Calculations on the (110) surface plane of Zr₃Au [P4/mmm, tetragonal] (9.0 Å film) with HISS+SOC yield a calculated VBM–CBM gap of 0.0 eV. Experimentally, bulk Zr3Au (Pm-3n) has a band gap of 0 eV (a metal, no gap).